Simulation summary

formula & symmetry & case & measured & theory & remark & formation energy from the elements [eV per atom] \\
\hline
La₂Fe₄AsPN₂ & #38 & - & - & MACE-MPA-0 (machine-learned potential) & - & -0.80 \\
Sb₆Se₆Te₂S & #8 & - & - & LDA & doubtful: it includes the strain energy of another functional's geometry & -0.24 \\
ordered Ti₂Mo₀.₅W₀.₅Cr₃ & #139 & - & - & SCAN & doubtful: it includes the strain energy of another functional's geometry & 0.06 \\
Cu3NiAl4 & P4/mmm & - & - & optB88-vdW & - & -0.29 \\
ordered Ga₀.₂₅Al₀.₇₅P₀.₅As₀.₅ & #38 & - & - & GGA-PBEsol & - & -0.46 \\
HfTiZr2Se2Te6 & P1 & - & - & rVV10 & - & -0.88 \\
Na₃Ba₃AsSb₂ & #189 & - & - & GGA-PBEsol & - & -0.86 \\
ordered Mg₁.₅Zn₁.₅La & #160 & - & - & WC & doubtful: it includes the strain energy of another functional's geometry & -0.21 \\
ordered Hf₀.₇₅Zr₀.₂₅S₂ & #166 & - & - & r2SCAN+D3(BJ) & - & -1.88 \\
VRu3Si2 & P4/mmm & - & - & HSE & doubtful: it includes the strain energy of another functional's geometry & -0.76 \\
Sr₄Mg₃ & #139 & - & - & r2SCAN+D3(BJ)-ATM+SOC & doubtful: it includes the strain energy of another functional's geometry & -0.01 \\
Ni2InSnBi2 & P42/mcm & - & - & r²SCAN & - & 0.01 \\
alpha-germanium monosulfide & - & 2D sheet, 1 layer & - & r2SCAN+rVV10 & - & -0.21 \\
CaAu2GaGe & P4/nmm & - & - & GGA-PBEsol & - & -0.55 \\
ordered Cs₀.₅Rb₁.₅GeCl₃Br & #38 & - & - & GGA-PBEsol & - & -1.51 \\
W3Mo2S6Se4 & Cm & sheet, 1 layer & - & r2SCAN+D3(BJ) & - & -0.80 \\
La₃Ni₄Ga₂ & #12 & - & - & r²SCAN & - & -0.49 \\
RuRhAl₂ & #225 & - & - & r²SCAN & - & -1.00 \\
ordered Na₀.₅Li₂.₅TeF & #139 & - & - & HSE & - & -1.82 \\
Mg2RuSn & P63/mmc & - & - & MACE-MPA-0 (machine-learned potential) & - & -0.19 \\
Ba₃NiO₄ & #167 & - & - & GGA-PBEsol & - & -2.23 \\
TiGaO₃ & #161 & - & - & rVV10 & doubtful: it includes the strain energy of another functional's geometry & -2.41 \\
LiMgPtSb & #216 & - & - & r2SCAN+rVV10 & doubtful: it includes the strain energy of another functional's geometry & -0.66 \\
MoNi₂ & #191 & - & - & r2SCAN+rVV10 & - & -0.02 \\
Sc₂InSi₂ & #127 & - & - & r²SCAN & - & -0.64 \\
PdPt₄Te & #8 & - & - & PET-OMat-S (machine-learned potential) & - & -0.04 \\
In5NAs3Sb & Cm & - & - & PET-OMAD-S (machine-learned potential) & - & -0.04 \\
AgSbSe₃ & #12 & - & - & HSE & doubtful: it includes the strain energy of another functional's geometry & -0.12 \\
Cu2GeSe3 & Cmc21 & - & Cu2GeSe3 (Cc): formation enthalpy = -170 kJ/mol (at 298 K, by electromotive force measurements) & r²SCAN & - & -0.29 \\
Sc₃Mn₂IrSn₂Ge & #6 & - & - & PET-OMat-S (machine-learned potential) & - & -0.52 \\
Ba₂SrAg & #62 & - & - & r2SCAN+SOC & - & -0.13 \\
B₃P₂N & #63 & - & - & vdW-DF & doubtful: it includes the strain energy of another functional's geometry & -0.37 \\